Simulation summary

formula & space group & system & functional & remark & result & measured \\
\hline
Ag2HfCl6 & P-31m & - & rev-vdW-DF2 & - & theoretical density 4.43 g/cm3; decomposition energy ΔE$_d$ (compound minus competing phases) 12 meV atom⁻¹ & - \\
Zn$_{25}$NaS$_{25}$Cl & R3 & - & r²SCAN & - & mean atomic volume 19.9 Å3/atom & - \\
(100) MgBa$_3$S$_3$Cl$_2$ surface & Pnma & alternate slab termination & r2SCAN+rVV10 & - & surface energy per unit area 0.53 J m-2 & - \\
InTl$_2$KCl$_4$ & Imm2 & - & HSE & - & theoretical minimum direct energy gap 1.99 eV & - \\
B2 MgTl & Pm-3m & - & r²SCAN & - & mean atomic volume 23.9 Å3/atom & volume = 23.88 Å³/atom (diffraction) \\
W$_2$TiB$_4$ & P4$_2$/mmc & point defect $\mathrm{H_{i}}$ & r²SCAN & - & binding energy for single-H insertion -1.74 eV; effective volume of one added hydrogen atom 2.5 Å^3; change in total magnetic moment of the cell on adding one H atom 0.00 μB & - \\
Si: the Si(001) surface with 1 Ga and 3 H added, structure 65fbe1 & - & - & r²SCAN & - & energy relative to the starting structure -0.36 eV & - \\
Pt$_4$Er$_5$ & R$\bar{3}$m & - & r²SCAN & 4f moments left out & total magnetic moment per atom 0.00 μB/atom & - \\